monoclinic Be3(AsO4)2 (No. 15) was studied in DFT-r2SCAN, where its mean atomic volume equals 10.6 Å^3/atom. tetragonal Sc2PdAl intermetallic (No. 123) was studied in DFT-r2SCAN, where its mean atomic volume equals 18.6 Å^3/atom. Within DFT-r2SCAN, hexagonal La3Cr2C6 (lanthanum chromium carbide) (No. 176) is found to have a mean atomic volume of 14.8 Å^3/atom. Within r2SCAN+rVV10, monoclinic C5H8ClN3 (No. 12) is found to have a mean atomic volume of 9.4 Å^3/atom. Experiment gives it a volume of 9.72 Å³/atom (100 K, diffraction). Within r2SCAN+rVV10, Tl3CrSb2Te6 (C2/m) is found to have a mean atomic volume of 31.6 Å^3/atom. Within r2SCAN+U, monoclinic V3(P2O7)2 (No. 14) is found to have a mean atomic volume of 11.8 Å^3/atom. monoclinic BaPt2Si2 (barium platinum silicide) (No. 15) was studied in DFT-r2SCAN, where its mean atomic volume equals 21.6 Å^3/atom. Within DFT-r2SCAN, monoclinic Na2Tl2PtO6 (sodium thallium platinum oxide) (No. 12) is found to have a mean atomic volume of 14.1 Å^3/atom. orthorhombic LaCoIn2 intermetallic (No. 63) was studied in DFT-r2SCAN, where its mean atomic volume equals 22.0 Å^3/atom. Within DFT-r2SCAN, tetragonal Cu2Au intermetallic (No. 139) is found to have a mean atomic volume of 13.5 Å^3/atom. orthorhombic Ti6Rh5Pd intermetallic (No. 71) was studied in DFT-r2SCAN, where its mean atomic volume equals 14.8 Å^3/atom. Within r2SCAN+rVV10, orthorhombic AgI2Cl4 (No. 44) is found to have a mean atomic volume of 29.9 Å^3/atom. Within DFT-r2SCAN, monoclinic Tl5NpO6 (thallium neptunium oxide) (No. 12) is found to have a mean atomic volume of 19.6 Å^3/atom. orthorhombic La2In2Ge (lanthanum indium germanide) (No. 63) was studied in DFT-r2SCAN, where its mean atomic volume equals 28.7 Å^3/atom. Within r2SCAN+rVV10, tetragonal CaAtF (No. 129) is found to have a mean atomic volume of 25.3 Å^3/atom. Hf3Pd4Al (P4/mmm) was studied in DFT-r2SCAN, where its mean atomic volume equals 17.1 Å^3/atom.